When CoC<sub>6</sub>H<sub>2</sub>O<sub>4</sub>N<sub>2</sub>·4H<sub>2</sub>O in P-1 is calculated with r2SCAN+rVV10, the K<sub>0</sub> is 28 GPa.
We ran DFT-r2SCAN on B2 HfCo and found that its K<sub>0</sub> is 151 GPa.
We ran r2SCAN+rVV10 on Cs2ZrSe3 in Cmcm and found that its K<sub>0</sub> is 23 GPa.
We ran DFT-r2SCAN on Li<sub>2</sub>BaSiTe<sub>4</sub> in I-42m and found that its K<sub>0</sub> is 28 GPa.
When Fe<sub>2</sub>CuGe<sub>2</sub> in Pmma is calculated with DFT-r2SCAN, the K<sub>0</sub> is 119 GPa.
When calcium ferrite-type NaMn<sub>2</sub>O<sub>4</sub> is calculated with r2SCAN+U, the K<sub>0</sub> is 119 GPa.
We ran DFT-r2SCAN on ScGa3S6 in R3 and found that its K<sub>0</sub> is 89 GPa.
We ran DFT-r2SCAN on Hf3ZrZnGa11 in P4mm and found that its K<sub>0</sub> is 110 GPa.
When LaFeC<sub>2</sub> in Amm2 is calculated with DFT-r2SCAN, the K<sub>0</sub> is 129 GPa.
We ran DFT-r2SCAN on DyAl<sub>3</sub> in R-3m and found that its K<sub>0</sub> is 79 GPa.
We ran r2SCAN+rVV10 on ZnVAs<sub>2</sub>S<sub>6</sub> in C2 and found that its K<sub>0</sub> is 37 GPa.
We ran DFT-r2SCAN on Zr<sub>2</sub>MoIn in P4/mmm and found that its K<sub>0</sub> is 123 GPa.
We ran DFT-r2SCAN on B27 TiSi and found that its K<sub>0</sub> is 155 GPa.
In experiments on ScVO4 (zircon, I41/amd), the bulk modulus is 178 GPa (300 K, high-pressure powder XRD). We ran DFT-r2SCAN on scheelite-type ScVO<sub>4</sub> and found that its K<sub>0</sub> is 174 GPa.
We ran r2SCAN+rVV10 on Cu<sub>2</sub>ZnSiTe<sub>2</sub>Se<sub>2</sub> in C2 and found that its K<sub>0</sub> is 66 GPa.
When Sc<sub>2</sub>V<sub>2</sub>C<sub>3</sub> in C2/m is calculated with DFT-r2SCAN, the K<sub>0</sub> is 171 GPa.